Calculated properties

KNbO3 (space group Amm2), at 10 GPa; PET-OMAD-S+D3(BJ) (machine-learned potential); cell volume per atom 11.9 Å³/atom [measured: KNbO3 (Amm2) at ambient pressure: volume 12.94 Å³/atom (diffraction)]
Mg3Cd2Zn3O8 (space group Cm), at 3 GPa; DFT-PBEsol; cell volume per atom 12.6 Å³/atom
GeMg4O5 (space group I4/mmm), at 20 GPa; MACE-MPA-0 (machine-learned potential); cell volume per atom 9.6 Å³/atom
CaSrZn2Sn2 (space group P-3m1); PET-OMat-S (machine-learned potential); cell volume per atom 26.7 Å³/atom
CaPdS2O (space group Cmcm); DFT-PBEsol; cell volume per atom 16.9 Å³/atom
ordered LaP0.2Sb0.8 (space group I4/mmm), (001) in-plane biaxial strain of +3.6%; DFT-r2SCAN; cell volume per atom 36.0 Å³/atom
MgZnSn2Sb4 (space group I-4); DFT-r2SCAN; cell volume per atom 33.1 Å³/atom
LiMn2Rh3 (space group P4/mmm); DFT-PBEsol; cell volume per atom 12.6 Å³/atom
Ga2Al2AsSb3 (space group Fmm2); DFT-r2SCAN; cell volume per atom 27.5 Å³/atom
HfTiGe2O8 (space group I-4), (001) in-plane biaxial strain of -0.8%; WC; cell volume per atom 9.8 Å³/atom
Pb5Sn3 (space group P4/mmm); HSEsol; cell volume per atom 28.5 Å³/atom
NiPd4In (space group Cmmm); PET-OMat-S (machine-learned potential); cell volume per atom 15.3 Å³/atom
TaMnPd6 (space group P4/mmm), at 15 GPa; DFT-r2SCAN; cell volume per atom 14.1 Å³/atom
TiNi2Al (space group Fm-3m), +0.8% biaxial strain in the (001) plane; MEAM (force field); cell volume per atom 12.2 Å³/atom
UGeTe (space group I4/mmm); DFT (LDA); cell volume per atom 22.7 Å³/atom [measured: volume 24.73 Å³/atom (diffraction)]
Fe4CoIn2 (space group R-3m); DFT-PBEsol; cell volume per atom 13.4 Å³/atom
rock salt GaP; MACE-MPA-0 (machine-learned potential); cell volume per atom 16.8 Å³/atom [measured: GaP (F-43m): volume 20.24 Å³/atom (diffraction)]
LuIn2Ga2N5 (space group Immm); DFT-PBEsol; cell volume per atom 11.5 Å³/atom
Sn3Pb3C4Ge2 (space group Pmm2); DFT-PBEsol; cell volume per atom 21.0 Å³/atom
Cd8SeS3Te4 (space group Pm), at 4 GPa; PET-MAD-S 1.6 (machine-learned potential); cell volume per atom 28.2 Å³/atom
GaB4AsSb4 (space group Cm), -3.6% biaxial strain in the (001) plane; DFT-PBEsol; cell volume per atom 17.9 Å³/atom
chloranil (C6Cl4O2); rVV10; cell volume per atom 16.3 Å³/atom [measured: volume 17.01 Å³/atom (100 K, diffraction)]
Ta4InSnC2 (space group P-6m2); DFT-r2SCAN; cell volume per atom 15.6 Å³/atom
Ni2CuSe6 (space group C2/m), [010] axis strained uniaxially by +2%; DFT-PBEsol (remark: doubtful: the k-mesh, or the interpolation on it, may be too coarse); cell volume per atom 17.5 Å³/atom
In4NSb3 (space group R3m), at 4.5 GPa; DFT-r2SCAN; cell volume per atom 27.7 Å³/atom
BaSrPb2Se4 (space group P2/m); DFT-r2SCAN; cell volume per atom 31.7 Å³/atom
B11 TiAu (space group P4/nmm), -1.6% uniaxial strain along [001]; SCAN; cell volume per atom 16.4 Å³/atom [measured: unstrained TiAu (Pm-3m): volume 17.23 Å³/atom (diffraction)]
Al2Co7Ni (space group P3m1), at 20 GPa; SevenNet-l3i5 (machine-learned potential); cell volume per atom 10.7 Å³/atom
Sc3Ru2Zn4 (space group C2/m); SG4; cell volume per atom 16.3 Å³/atom
YAl (space group Cmcm); WC; cell volume per atom 23.8 Å³/atom
Fr2KI3 (space group P-3m1), P-3m1 order with 17% unlike pairs; DFT-r2SCAN; cell volume per atom 56.0 Å³/atom
ordered SrSn0.75Si0.25 (space group Pmm2), [001] axis strained uniaxially by +1.5%; DFT-PBEsol; cell volume per atom 32.3 Å³/atom